GeHf₅N₈ (space group Pm, monoclinic) / PBE / ρ: 8.150 g cm⁻³ / average nearest-neighbor distance: 2.013 Å / lattice parameter a: 8.111 Å / lattice parameter b: 3.514 Å / cell length c: 8.610 Å / conventional unit cell angle β: 116.6 °
Zr2Si6C5Ge3 (space group P3m1) / PBE / ρ: 4.412 g cm⁻³ / average nearest-neighbor distance: 2.061 Å / lattice parameter a: 3.273 Å / cell length c: 25.51 Å / mean radius of the first coordination shell around the zirconium site: 2.090 Å
Na2BaNBr (space group P4/mmm) / PBEsol / ρ: 3.732 g cm⁻³ / average nearest-neighbor distance: 2.651 Å / lattice parameter a: 4.785 Å / cell length c: 5.388 Å / avg. NN distance at the Br site (12 neighbors): 3.530 Å
ZrTi₂SnS₈ (space group P2, monoclinic) / rev-vdW-DF2 / ρ: 3.725 g cm⁻³ / average nearest-neighbor distance: 2.460 Å / lattice parameter a: 5.745 Å / lattice parameter b: 7.134 Å / cell length c: 6.116 Å / conventional unit cell angle β: 90.38 °
Lu (space group P63/mmc) / PBE / ρ: 9.951 g cm⁻³ / average nearest-neighbor distance: 3.404 Å / lattice parameter a: 3.511 Å / cell length c: 5.469 Å / avg. NN distance at the Lu site (12 neighbors): 3.458 Å [expt.: density = 9.835 g/cm³ (given as specific gravity), a = 3.505, c = 5.549 Å (α, hP2, 298 K)]
PbGdV₂O₅ (space group P4/mmm, tetragonal) / PBEsol (remark: doubtful) / ρ: 8.457 g cm⁻³ / average nearest-neighbor distance: 2.079 Å / lattice parameter a: 3.832 Å / cell length c: 7.306 Å / avg. NN distance at the Gd site (8 neighbors): 2.443 Å
NaLuAg₈Sb₄ (space group C2/m, monoclinic) / PBE / ρ: 8.367 g cm⁻³ / average nearest-neighbor distance: 2.898 Å / lattice parameter a: 16.30 Å / lattice parameter b: 4.604 Å / cell length c: 8.506 Å / conventional unit cell angle β: 105.7 °
RbAsF6 (space group R-3) / PBE / ρ: 3.055 g cm⁻³ / average nearest-neighbor distance: 1.935 Å
AuNiPdSb (space group P3m1, trigonal) / PBEsol / ρ: 10.90 g cm⁻³ / average nearest-neighbor distance: 2.588 Å / lattice parameter a: 3.900 Å / avg. NN distance at the Sb site (3 neighbors): 2.556 Å
PbCdS2 (space group P3m1) / PBE / ρ: 5.216 g cm⁻³ / average nearest-neighbor distance: 2.635 Å / lattice parameter a: 4.242 Å / cell length c: 7.840 Å / mean radius of the first coordination shell around the sulfur site: 2.667 Å
NbPC (space group R3̄m, rhombohedral) / rev-vdW-DF2 / ρ: 5.750 g cm⁻³ / average nearest-neighbor distance: 2.279 Å / lattice parameter a: 2.766 Å / cell length c: 35.55 Å / avg. NN distance at the Nb site (15 neighbors): 2.729 Å
SnCdGe2N4 (space group Cm) / PBEsol / ρ: 6.654 g cm⁻³ / average nearest-neighbor distance: 1.929 Å / lattice parameter a: 8.846 Å / lattice parameter b: 5.665 Å / cell length c: 5.163 Å / conventional unit cell angle β: 123.5 °
GeSc₂Te₄ (space group Cccm, orthorhombic) / PBE / ρ: 5.447 g cm⁻³ / average nearest-neighbor distance: 2.912 Å / lattice parameter a: 8.408 Å / lattice parameter b: 11.73 Å / cell length c: 8.323 Å
WIrCoAl (space group P4mm) / PBEsol / ρ: 14.70 g cm⁻³ / average nearest-neighbor distance: 2.522 Å / lattice parameter a: 2.783 Å / cell length c: 6.736 Å / avg. NN distance at the W site (14 neighbors): 2.802 Å
Cs₂NaSbCl₆ double perovskite (space group Fm3̄m, cubic) / PBEsol / ρ: 3.367 g cm⁻³ / average nearest-neighbor distance: 2.873 Å / lattice parameter a: 10.71 Å / avg. NN distance at the Sb site (6 neighbors): 2.633 Å [expt.: a = 10.77 Å (cubic, powder X-ray diffraction)]
K₂LuCuI₆ (space group Fm3̄m, cubic) / PBEsol / ρ: 4.776 g cm⁻³ / average nearest-neighbor distance: 3.059 Å / lattice parameter a: 11.45 Å / avg. NN distance at the Lu site (6 neighbors): 2.928 Å
Tl₂SnF₆ (space group P3̄m1, trigonal) / PBEsol / ρ: 7.102 g cm⁻³ / average nearest-neighbor distance: 2.185 Å / lattice parameter a: 6.010 Å / cell length c: 4.794 Å / avg. NN distance at the Tl site (12 neighbors): 3.017 Å [expt.: a = 6.09, c = 4.878 Å (powder X-ray diffraction)]
CoNiB₂ (space group P4/mmm, tetragonal) / PBE / ρ: 7.372 g cm⁻³ / average nearest-neighbor distance: 2.149 Å / lattice parameter a: 2.513 Å / cell length c: 4.966 Å / avg. NN distance at the B site (14 neighbors): 2.312 Å
Li2GeCrS6 (space group R3) / PBEsol / ρ: 3.135 g cm⁻³ / average nearest-neighbor distance: 2.270 Å / lattice parameter a: 6.053 Å / cell length c: 16.57 Å / avg. NN distance at the Cr site (6 neighbors): 2.271 Å
orthorhombic-I ZrO2 (space group Pbca) / LDA / ρ: 5.968 g cm⁻³ / average nearest-neighbor distance: 2.089 Å / lattice parameter a: 5.167 Å / lattice parameter b: 5.253 Å / cell length c: 10.11 Å / shortest distance between zirconium and a neighbouring atom: 2.047 Å [expt.: a = 10.086, b = 5.261, c = 5.091 Å (powder, time-of-flight neutron diffraction, on the paper's own axes); ZrO2 (monoclinic, P21/c): density = 5.83 g/cm³ (theoretical (fully dense))]
TiPdZn₂ (space group Fm3̄m, cubic), uniaxial strain ∥ [110]: +1.6% / PBEsol / ρ: 8.364 g cm⁻³ / average nearest-neighbor distance: 2.631 Å / shortest center-to-vertex distance in the Zn coordination polyhedron: 2.631 Å / longest Zn bond length in the first coordination shell: 2.648 Å / mean strain normal to the load axis: -0.547 %
La3LuO6 (space group R-3) / PBE / ρ: 6.611 g cm⁻³ / average nearest-neighbor distance: 2.284 Å / lattice parameter a: 10.11 Å / cell length c: 11.71 Å / avg. NN distance at the Lu site (6 neighbors): 2.243 Å
Fe2P (space group Pnma) / PBEsol / ρ: 7.558 g cm⁻³ / average nearest-neighbor distance: 2.166 Å / lattice parameter a: 5.511 Å / lattice parameter b: 3.532 Å / cell length c: 6.442 Å / mean radius of the first coordination shell around the iron site: 2.527 Å [expt.: density = 6.86 g/cm³ (allabogdanite), a = 5.791, b = 3.552, c = 6.656 Å (powder XRD, on the paper's own axes)]
PbZnSTe (space group Pmmn, orthorhombic) / PBE / ρ: 6.796 g cm⁻³ / average nearest-neighbor distance: 2.701 Å / lattice parameter a: 4.083 Å / lattice parameter b: 5.870 Å / cell length c: 8.813 Å / avg. NN distance at the Zn site (6 neighbors): 2.880 Å
Sr₂Zr₂Sb₃Cl₃ (space group Amm2, orthorhombic) / PBE / ρ: 4.365 g cm⁻³ / average nearest-neighbor distance: 2.845 Å / lattice parameter a: 6.469 Å / lattice parameter b: 7.078 Å / cell length c: 13.78 Å / mean radius of the first coordination shell around the antimony site: 2.859 Å
Be₂Cd₂SeTe₃ (space group C2, monoclinic) / PBEsol / ρ: 5.663 g cm⁻³ / average nearest-neighbor distance: 2.422 Å / lattice parameter a: 12.87 Å / lattice parameter b: 6.010 Å / cell length c: 5.985 Å / conventional unit cell angle β: 116.8 °
HgSiO₃ (space group R32, rhombohedral) / r2SCAN / ρ: 8.598 g cm⁻³ / average nearest-neighbor distance: 1.901 Å / lattice parameter a: 5.354 Å / cell length c: 12.91 Å / avg. NN distance at the Si site (6 neighbors): 1.837 Å
NaLi3C2O6 (space group C2/m), at 8 GPa / PBE / ρ: 2.568 g cm⁻³ / average nearest-neighbor distance: 1.566 Å / shortest center-to-vertex distance in the O coordination polyhedron: 1.286 Å / longest O bond length in the first coordination shell: 1.295 Å / dilatation ΔV/V: -23.49 %
Cd₅Zn₃S₇Se (space group R3m, rhombohedral) / PBE / ρ: 4.542 g cm⁻³ / average nearest-neighbor distance: 2.462 Å / lattice parameter a: 4.084 Å / cell length c: 80.61 Å / avg. NN distance at the Zn site (4 neighbors): 2.439 Å
half-Heusler VRuSb / PBE / ρ: 8.265 g cm⁻³ / average nearest-neighbor distance: 2.614 Å / lattice parameter a: 6.037 Å / avg. NN distance at the V site (4 neighbors): 2.614 Å [expt.: a = 6.065 Å (experimental value quoted from Evers et al.)]
ordered PbS₀.₇₅Se₀.₂₅ (space group Pm, monoclinic) / PBEsol / ρ: 7.873 g cm⁻³ / average nearest-neighbor distance: 2.937 Å / lattice parameter a: 5.966 Å / lattice parameter b: 5.945 Å / cell length c: 5.971 Å / conventional unit cell angle β: 90.01 °
CaVSi (space group P4/nmm, tetragonal) / PBEsol / ρ: 3.330 g cm⁻³ / average nearest-neighbor distance: 2.657 Å / lattice parameter a: 3.889 Å / cell length c: 7.855 Å / avg. NN distance at the V site (4 neighbors): 2.512 Å